DFT results

Calculations on V4GaGeC2(11-20) in P-6m2, No. 187 (4.4 Å thin film) with r2SCAN+D3(BJ) yield an E_vac − E_F of 3.9 eV.

Calculations on a (100)-oriented film of Ba3Al2GeSi (thickness ≈ 11 Å, indices referred to the ordered cell, Zn substituted for the outermost Al) with BEEF-vdW yield an E_vac − E_F of 2.9 eV.

Calculations on the (100) surface of Sc2Mn2CSi2 in I4/mmm (7.5 Å film) with r2SCAN yield an E_vac − E_F of 3.8 eV.

Calculations on the (001) surface of Y3Au4Ga2 in C2/m (7.7 Å film) with HISS+SOC yield an E_vac − E_F of 4.0 eV.

Calculations on the (100) surface of HfCoSi3 in Cmmm (7.6 Å film) with r2SCAN+rVV10 yield an E_vac − E_F of 4.7 eV.

With PBEsol, we obtain for a neutral Te-on-Bi antisite in a sheet of SiBiTe3 (supercell of 30 atoms) an E_vac − E_F of 4.1 eV.

With HSE06, we obtain for the (10-10) face of FeIrGa intermetallic in P-62m, No. 189 (16.4 Å thin film) an E_vac − E_F of 4.8 eV.

With r2SCAN, we obtain for YFe2BSi(100) in I4mm, No. 107 (5.6 Å thin film) an E_vac − E_F of 3.9 eV.

With PBEsol, we obtain for the (100) surface of Pr2Fe2O3Se2 in I4/mmm (3.9 Å film) an E_vac − E_F of 4.2 eV.

Calculations on the (100) face of Fe3Ir intermetallic in Pmmn, No. 59 (8.0 Å thin film) with HSE06 (remark: doubtful: the result may owe much to the strain of another method's geometry) yield an E_vac − E_F of 4.8 eV.

Calculations on the (10-10) face of strontium rhodium antimonide (Sr6RhSb2) in P-62m, No. 189 (15.0 Å thin film) with HSE06 yield an E_vac − E_F of 2.4 eV.

With PBEsol, we obtain for a (11-20)-oriented film of Mn2FeCo intermetallic (roughly 7 angstroms thick) (remark: doubtful) an E_vac − E_F of 4.1 eV.

With r2SCAN, we obtain for the (100) face of La4Pd2Ag5 intermetallic in P2/m, No. 10 (14.8 Å thin film) an E_vac − E_F of 3.5 eV.

As measured, IrSi (Pnma) has a work function of 5.08 eV (photoemission in UHV). With r2SCAN+SOC, we obtain for the (010) face of iridium silicide (IrSi) in P21/c, No. 14 (15.9 Å thin film) an E_vac − E_F of 4.8 eV.

Calculations on the (010) face of Ir5Rh4 intermetallic in Immm, No. 71 (8.1 Å thin film) with HSE06 yield an E_vac − E_F of 4.5 eV.

Calculations on the (001) surface of Ni8ZnSi2 in Immm (15.8 Å film) with LDA yield an E_vac − E_F of 5.2 eV.

Calculations on the (101) face of Ti2V2Mn intermetallic in I4/mmm, No. 139 (11.8 Å thin film) with optPBE-vdW yield an E_vac − E_F of 3.7 eV.

Calculations on a neutral Sb-on-Te antisite (site 8 of 9) in a sheet of Sc2Bi2Sb2Te9 (supercell of 30 atoms) with HSE06 (remark: doubtful) yield an E_vac − E_F of 5.6 eV.

Calculations on ordered Ba0.5Ca0.5Au(110) in Fm-3m, No. 225 (10.7 Å thin film) with r2SCAN yield an E_vac − E_F of 2.2 eV.

Calculations on the (101) face of RhCu4Zn5 intermetallic in P4/mmm, No. 123 (11.6 Å thin film) with r2SCAN yield an E_vac − E_F of 4.3 eV.

Calculations on the (100) face of Mg2PtPd3 intermetallic in Cmmm, No. 65 (6.0 Å thin film) with PBEsol yield an E_vac − E_F of 4.6 eV.

With r2SCAN+SOC, we obtain for the (100) face of IrPd3 intermetallic in I4/mmm, No. 139 (3.9 Å thin film) an E_vac − E_F of 5.1 eV.

Calculations on the (110) face of Nb5Mo intermetallic in P4/mmm, No. 123 (9.2 Å thin film) with PBEsol yield an E_vac − E_F of 4.6 eV.

With BLYP, we obtain for the (0001) face of barium manganese nitride (Ba3MnN3) in P63/m, No. 176 (13.6 Å thin film) an E_vac − E_F of 0.8 eV.